## Tl$_5$Y$_3$S$_{12}$ in C2, no. 5
r2SCAN meta-GGA results
density: 5.21 g/cm³
energy above competing phases: 66 meV/atom
cohesive energy: 3.96 eV/atom

## (001)-oriented Sc$_2$Mn$_3$Co surface in Cmcm, no. 63
r2SCAN meta-GGA results
surface energy: 1.93 J/m²

## MgCN2 in R-3m, no spin
r2SCAN+rVV10 results
volume: 10.7 Å³ per atom

## Sr4ON2 in Cmc21
r2SCAN+rVV10 results
formation energy: -1.33 eV per atom

## bismuth zinc titanate (Bi$_2$ZnTiO$_6$) in P1, no. 1
r2SCAN+D4 results
shear modulus: 29 GPa
Young's modulus: 75 GPa

## Ag$_2$CuO(SeO$_3$) in P$\bar{1}$, no. 2
r2SCAN+rVV10 results
computed least direct gap: 0.51 eV

## ScCrC$_2$ in P6$_3$/mmc, no. 194
r2SCAN meta-GGA results
volume: 10.4 Å³ per atom

## (001)-oriented ThMn$_4$Al$_8$ surface in I4/mmm, no. 139
r2SCAN meta-GGA results
surface energy: 1.66 J/m²

## (010)-oriented CrMoO$_3$ surface in P2/c, no. 13
r2SCAN+U results
surface energy: 1.78 J/m²

## cubic strontium fluoride in Fm$\bar{3}$m, no. 225
HSE06 hybrid DFT results
computed band gap: 9.10 eV

## AgFeO(SeO3) in P-1
r2SCAN+U+rVV10 results
net magnetic moment: 0.00 μB per atom

## HoCCl$_6$ in P$\bar{1}$, no. 2
r2SCAN+rVV10 results
volume: 23.9 Å³ per atom

## NiAs$_2$S$_4$ in R$\bar{3}$m, no. 166
r2SCAN+rVV10 results
computed least direct gap: 0.68 eV

## monoclinic sodium hexafluoroaluminate
r2SCAN meta-GGA results
shear modulus: 32 GPa
Young's modulus: 81 GPa
experiment: shear modulus = 27 GPa (polycrystal, 99.5% dense, resonance frequency and static compression), Young's modulus = 68 GPa (polycrystal, 99.5% dense, resonance frequency and static compression)

## ScKr2F7(210) surface in P4mm, No. 99
r2SCAN meta-GGA results
remark: may be polar
surface energy: 0.25 J/m²

## Cr2PoTe2 in C2/c
r2SCAN meta-GGA results
largest atomic moment: 3.44 μB
magnetisation: 0.53 T
size of the spin polarisation at Fermi level: 67 %
lead of parallel spins over the best other order: 39 meV per magnetic atom

## Zr$_3$TaTc$_4$C$_4$ in Pma2, no. 28
r2SCAN meta-GGA results
formation energy: -0.58 eV per atom

## Pd$_{21}$Ag$_7$Si$_{12}$ in P$\bar{1}$, no. 2, spin-unpolarized
r2SCAN meta-GGA results
volume: 14.8 Å³ per atom

## Ti$_2$SiO$_6$ in P1, no. 1
r2SCAN meta-GGA results
net magnetic moment: 0.00 μB per atom

## TiNbNi$_2$ in Pm, no. 6, spin-unpolarized
r2SCAN meta-GGA results
formation energy: -0.31 eV per atom

## V$_7$Mn$_8$Si in Pm$\bar{3}$m, no. 221
r2SCAN meta-GGA results
formation energy: -0.27 eV per atom

## (10$\bar{1}$7)-oriented ScZrTa$_3$Os$_5$ surface in R3m, no. 160
r2SCAN meta-GGA results
surface energy: 2.46 J/m²

## Fe3Al5 in P4/mmm
r2SCAN meta-GGA results
largest atomic moment: 1.20 μB
magnetisation: 0.00 T
size of the spin polarisation at Fermi level: 0.00 %
lead of parallel spins over the best other order: -27 meV per magnetic atom

## Cu$_3$FeGaRh$_3$O$_9$ in P3m1, no. 156
r2SCAN+U results
largest atomic moment: 4.03 μB
lead of parallel spins over the best other order: -8 meV per magnetic atom